Au$_2$CdGeTe$_4$ (space group I-42m), cell parameters taken from Au$_2$CdSiTe$_4$ / OFR2 / mean density of states in a window of roughly ±0.2 eV centred on E$_F$: 0.091 states/eV per atom
BaAg$_2$SnS$_4$ (space group I222) / optB88-vdW / wavenumber of the lowest-lying optical phonon at the Brillouin zone centre (negative if imaginary): 47.33 cm⁻¹
ordered In$_{0.25}$Ga$_{0.75}$Sb (space group Cm) / r²SCAN+D4+SOC (remark: doubtful: it includes the strain energy of another functional's geometry) / formation enthalpy: -0.20 eV/atom
Zr$_4$In$_2$CO (space group P-3m1) / DFT-PBEsol / mean density of states in a window of roughly ±0.2 eV centred on E$_F$: 0.510 states/eV per atom / isotropic shear modulus μ (Hill approximation): 70.77 GPa / Hill Young's modulus E$_H$: 180.5 GPa / elastic stiffness coefficient c$_{11}$: 220.8 GPa / elastic stiffness coefficient c$_{12}$: 83.00 GPa / elastic stiffness coefficient c$_{13}$: 93.52 GPa
MgCdPtO4 (space group Imma) / DFT-HSE06 / computed VBM–CBM gap: 2.67 eV
La2Ge2Se (space group R-3m), at 8 GPa / DFT-HSE06 / volume per atom: 23.5 Å³/atom
Cs$_2$SrHgCl$_6$ (space group Fm-3m) / DFT-PBEsol / isotropic shear modulus μ (Hill approximation): 8.78 GPa / Hill Young's modulus E$_H$: 23.85 GPa / elastic stiffness coefficient c$_{11}$: 46.53 GPa / elastic stiffness coefficient c$_{12}$: 18.66 GPa / elastic stiffness coefficient c$_{44}$: 6.39 GPa
TiNi$_4$Cu (space group F-43m) / DFT-r2SCAN (remark: without LO-TO splitting) / ω$_{max}$(Γ): 447 cm⁻¹
Pb$_2$Cd$_2$S$_3$Se (space group R-3m), sheared by +1.2% between the [1-100] and [0001] axes / DFT-PBEsol / wavenumber of the lowest-lying optical phonon at the Brillouin zone centre (negative if imaginary): 46.66 cm⁻¹
CrMn$_2$Ga (space group Fm-3m), (001) in-plane biaxial strain of +1.2% / SOGGA (remark: doubtful) / computed VBM–CBM gap: 0.00 eV
PdGa (space group Pm-3m) / DFT-r2SCAN / volume per atom: 14.6 Å³/atom; vs measured: PdGa (P213): volume = 14.68 Å³/atom (295 K, diffraction)
B2 MnPd (space group Pm-3m), -1.2% biaxial strain in the (001) plane / TM (remark: not the ground state) / magnetization M: 2.23 μ_B/atom
TaIn3 (space group I4/mmm) / DFT-HSE06 / mean density of states in a window of roughly ±0.2 eV centred on E$_F$: 0.149 states/eV per atom / isotropic shear modulus μ (Hill approximation): 58.44 GPa / Hill Young's modulus E$_H$: 148.4 GPa / elastic stiffness coefficient c$_{11}$: 177.7 GPa / elastic stiffness coefficient c$_{12}$: 91.53 GPa / elastic stiffness coefficient c$_{13}$: 58.26 GPa
MgPt$_6$Ag (space group Fm-3m) / DFT-r2SCAN / volumetric mass density: 17.51 g/cm³ / average nearest-neighbor distance ⟨d$_{NN}$⟩: 2.795 Å / unit-cell parameter a: 7.906 Å / avg. NN distance at the Ag site (12 neighbors): 2.795 Å
MgOsO$_4$ (space group Pnc2) / TM / volume per atom: 10.7 Å³/atom
SrPtAs (space group I4$_1$md) / AM05 / formation enthalpy: -0.98 eV/atom
ScSbNi$_2$O$_6$ (space group R3), (11-20) in-plane biaxial strain of -0.5% / DFT-r2SCAN (remark: not the ground state) / largest atomic spin magnetic moment: 1.675 μB / strain energy: 0.530 meV per atom / half-trace of the in-plane stress tensor (compression negative): -1.587 GPa; vs measured: unstrained ScSbNi2O6 (R3): ordered moment = 1.72 μB (for Ni, 4 K, neutron powder diffraction)
wurtz-kesterite Ag$_2$ZnSiS$_4$ / MACE-MPA-0 (machine-learned potential) / volume per atom: 21.5 Å³/atom
Pt$_2$PdAl (space group Fmmm) / vdW-DF3-opt1 / mean density of states in a window of roughly ±0.2 eV centred on E$_F$: 0.537 states/eV per atom
Na$_2$CdZn$_3$AlGaTe$_8$ (space group P1) / DFT-PBEsol / computed lowest direct band-gap energy E$_{dir}$: 1.208 eV
TiSi$_3$O$_8$ (space group C2/m) / optB88-vdW / computed VBM–CBM gap: 1.70 eV
CsAsTe2 (space group R3m) / PBEsol+D3(BJ) / directionally averaged hole effective mass (harmonic mean): 0.870 m_0
MgCd$_2$Be$_2$Te$_5$ (space group I-4m2) / DFT-r2SCAN (remark: doubtful: two programs disagree under PBEsol) / refractive index difference n$_e$ − n$_o$: 0.018
HgMg$_3$S$_3$Se (space group R3m) / DFT-r2SCAN (remark: without LO-TO splitting) / ω$_{max}$(Γ): 388 cm⁻¹